Calculated properties

## CaCl2-type Br2Ca, +0.5% strain applied along the [010] axis
DFT (PBEsol) results
remark: without LO-TO splitting
highest Γ-point phonon frequency: 211 cm^-1

## ordered Hf0.25Zr0.75O2 in I-42m, at p = 6 GPa
SevenNet-l3i5+D3(BJ) (machine-learned potential) results
remark: without LO-TO splitting
highest Γ-point phonon frequency: 693 cm^-1

## CGe7Sn8 in F-43m
DFT (PBEsol) results
remark: without LO-TO splitting
highest Γ-point phonon frequency: 395 cm^-1

## ordered InSe0.5S0.5 in P-6m2
DFT (LDA) results
remark: without LO-TO splitting
highest Γ-point phonon frequency: 282 cm^-1

## CsCl-type CaTl in Pm-3m
PET-OMat-S (machine-learned potential) results
remark: without LO-TO splitting
highest Γ-point phonon frequency: 118 cm^-1

## Li2O6WZr in P4/m
r2SCAN+rVV10 results
remark: without LO-TO splitting
highest Γ-point phonon frequency: 894 cm^-1

## ordered Si0.5Ge0.5 in I-4m2, +3% axial strain along [110] at fixed cross-section
MACE-MPA-0 (machine-learned potential) results
remark: without LO-TO splitting
highest Γ-point phonon frequency: 397 cm^-1
experiment: Si0.5Ge0.5 (diamond-type random alloy, Fd-3m): highest zone-centre phonon 490 cm⁻¹ (film, 300 K, Raman scattering)

## LiRuIn2 in Fm-3m, +1.5% biaxial strain in the (110) plane
DFT (PBEsol) results
remark: without LO-TO splitting
highest Γ-point phonon frequency: 357 cm^-1

## Bi2Te3, freestanding sheet
PW91 results
remark: without LO-TO splitting
highest Γ-point phonon frequency: 144 cm^-1

## Al8Te3Se3S2 in Pm
PET-MAD-S 1.6+D3(BJ) (machine-learned potential) results
remark: without LO-TO splitting
highest Γ-point phonon frequency: 443 cm^-1

## ordered Ge0.625Si0.375 in P3m1
DFT (PBEsol) results
remark: without LO-TO splitting
highest Γ-point phonon frequency: 473 cm^-1

## Cd6S5Se in P-4m2
DFT (PBEsol) results
remark: without LO-TO splitting
highest Γ-point phonon frequency: 285 cm^-1

## AlAu3LaSi in P2/m
PET-OMat-S (machine-learned potential) results
remark: without LO-TO splitting
highest Γ-point phonon frequency: 327 cm^-1

## Mg3O7Zr2 in Cmc2_1
SevenNet-0 (machine-learned potential) results
remark: without LO-TO splitting
highest Γ-point phonon frequency: 704 cm^-1

## Cd4HgS5 in Cm
Stillinger-Weber (force field) results
remark: without LO-TO splitting
highest Γ-point phonon frequency: 378 cm^-1

## As8Ga3V3 in P-6
SevenNet-0 (machine-learned potential) results
remark: without LO-TO splitting
highest Γ-point phonon frequency: 336 cm^-1

## Co2CuNi in I4/mmm
SevenNet-l3i5 (machine-learned potential) results
remark: without LO-TO splitting
highest Γ-point phonon frequency: 304 cm^-1

## WZ AsIn, biaxially strained by +1% in the (0001) plane
SevenNet-0 (machine-learned potential) results
remark: without LO-TO splitting
highest Γ-point phonon frequency: 186 cm^-1
experiment: AsIn (P63mc): highest zone-centre phonon 217.2 cm⁻¹ (nanostructure, 78 K, Raman scattering)

## TiW4 in C2/m
EAM (force field) results
remark: without LO-TO splitting
highest Γ-point phonon frequency: 296 cm^-1

## Ga4SSeTe2 in P3m1, biaxially strained by -1.2% in the (0001) plane
PBE+D3(BJ) results
remark: without LO-TO splitting
highest Γ-point phonon frequency: 299 cm^-1

## SnSi3 in P3m1
DFT (PBEsol) results
remark: without LO-TO splitting
highest Γ-point phonon frequency: 471 cm^-1

## HfSSe in P3m1, biaxially strained by +0.5% in the (0001) plane
DFT (LDA) results
remark: without LO-TO splitting
highest Γ-point phonon frequency: 302 cm^-1

## O3W in Pm-3m
LAK results
remark: without LO-TO splitting
highest Γ-point phonon frequency: 588 cm^-1

## Li2TaNbO6 in P4/mmm
DFT (r2SCAN) results
remark: without LO-TO splitting
highest Γ-point phonon frequency: 920 cm^-1

## Fe2CoNi in P4mm
MACE-MPA-0 (machine-learned potential) results
remark: without LO-TO splitting
highest Γ-point phonon frequency: 234 cm^-1

## Sc2O3 in R3m
DFT (PBE) results
remark: without LO-TO splitting
highest Γ-point phonon frequency: 601 cm^-1
experiment: Sc2O3 (Ia-3): highest zone-centre phonon 669 cm⁻¹ (powder, Raman)

## BiSe2Tl in R-3m
DFT (r2SCAN) results
remark: without LO-TO splitting
highest Γ-point phonon frequency: 148 cm^-1

## CuPt-ordered In0.5Ga0.5Sb
DFT (LDA) results
remark: without LO-TO splitting
highest Γ-point phonon frequency: 211 cm^-1

## As2Ga2InSb in P3m1
DFT (r2SCAN) results
remark: without LO-TO splitting
highest Γ-point phonon frequency: 254 cm^-1

## Cu2O5Zn3 in R3m
SevenNet-0 (machine-learned potential) results
remark: without LO-TO splitting
highest Γ-point phonon frequency: 478 cm^-1

## Mn3Fe3Pb2 in P-6m2
PET-OMat-S (machine-learned potential) results
remark: without LO-TO splitting
highest Γ-point phonon frequency: 245 cm^-1

## WCrO6 in P4/mmm
PET-MAD-S 1.6 (machine-learned potential) results
remark: without LO-TO splitting
highest Γ-point phonon frequency: 855 cm^-1